1. Sc6SnSi2Te3 (space group C2/m): DFT-PBEsol (remark: doubtful: it relaxed to a cell whose proportions differ from the given one's by over 8%) formation energy -0.96 eV per atom
2. Ca4Pd4LiZn (space group C2/m): DFT-r2SCAN density of states within about 0.2 eV of the Fermi level 0.408 states/eV per atom
3. MgHgSi2As4 (space group I-4): r²SCAN+D3(BJ) electron effective mass 0.11 electron masses
4. B5PAs3Sb (space group R3m): PET-OMat-S (machine-learned potential) shear modulus (Hill average) 109.7 GPa, Young's modulus (Hill average) 254.3 GPa, elastic constant C11 275.7 GPa, elastic constant C12 51.55 GPa, elastic constant C13 39.88 GPa, elastic constant C33 303.7 GPa
5. CdSnSe2 (space group P4/mmm): DFT-PBEsol formation energy -0.46 eV per atom
6. RuRhCdSn (space group F-43m): PET-OMat-S (machine-learned potential) lowest optical phonon at the zone centre (negative if imaginary) 145.8 cm⁻¹
7. MAX-phase niobium gallium carbide, under biaxial strain of +2.4% in the (10-10) plane, other dimensions fixed: DFT-PBEsol (remark: without LO-TO splitting) highest zone-center phonon 643 cm⁻¹
8. Li3BrICl (space group Cc), +0.75% biaxial strain parallel to (100): DFT-HSE06 calculated smallest direct gap 5.474 eV
9. Cs2KInBr4 (space group P2/m): PET-OMAD-S (machine-learned potential) lowest optical phonon at the zone centre (negative if imaginary) 22.48 cm⁻¹
10. Mg3Cu2In (space group P4/mmm), in the Mg3Pd2In lattice: DFT-r2SCAN resistivity from phonons at 300 K (in the basal plane) 6.115 μΩ cm, resistivity from phonons at 300 K (along c) 7.573 μΩ cm, electron-phonon coupling constant λ 0.368, electrons' mean free path at 300 K 15.35 nm
11. Cu3GeS4 (space group I-42m): rev-vdW-DF2 volume 18.5 Å³ per atom; vs observed: Cu3GeS4 (C2/c): volume = 28.57 Å³/atom (296 K, diffraction)
12. RhClIBr (space group C2): rVV10 bulk modulus 24 GPa
13. Sr2AuCu (space group Amm2): LAK (remark: doubtful: it includes the strain energy of another functional's geometry) formation energy -0.45 eV per atom
14. Ca2MgN2 (space group C2/m), +1% biaxial strain in the (001) plane: DFT (LDA) volume 16.9 Å³ per atom
15. Nb2NiPt3 (space group C2): DFT-PBEsol formation energy -0.62 eV per atom
16. CsCl-type CaPd (space group Pm-3m): PET-OMAD-S (machine-learned potential) longitudinal speed of sound in a polycrystal 3.807 km/s, transverse speed of sound in a polycrystal 1.790 km/s, elastic Debye temperature 218.0 K
17. ordered Cd0.625Hg0.375S (space group P3m1), under biaxial strain of -3% in the (0001) plane, other dimensions fixed: DFT-HSE06 lowest optical phonon at the zone centre (negative if imaginary) 15.35 cm⁻¹
18. K2ZnSe2 (space group Ibam), in the K2ZnTe2 lattice: DFT-r2SCAN (remark: without LO-TO splitting) highest zone-center phonon 194 cm⁻¹
19. W2RuPt3Ni2 (space group Fmmm): PET-OMat-S (machine-learned potential) formation energy -0.07 eV per atom
20. Ca4LaYSe6 (space group C2/m): PET-OMAD-S (machine-learned potential) bulk modulus 55 GPa
21. Rb2LaBiTe2S2 (space group P2/m): BLYP hole mass (harmonic mean over directions) 0.382 m_e
22. Hf4N4SO (space group Cmmm): DFT-r2SCAN mean electronic relative permittivity 5.412, long-wavelength refractive index (mean over directions) 2.326
23. ZrTiGe (space group P4/nmm): DFT-r2SCAN lattice constant a 3.831 Å, lattice constant c 7.413 Å, density 6.463 g/cm³, mean distance to the nearest neighbour 2.742 Å, mean distance from Ti to its 8 nearest neighbours 2.712 Å
24. MoCo3Si4 (space group R3): vdW-DF3-opt2 density of states within about 0.2 eV of the Fermi level 0.730 states/eV per atom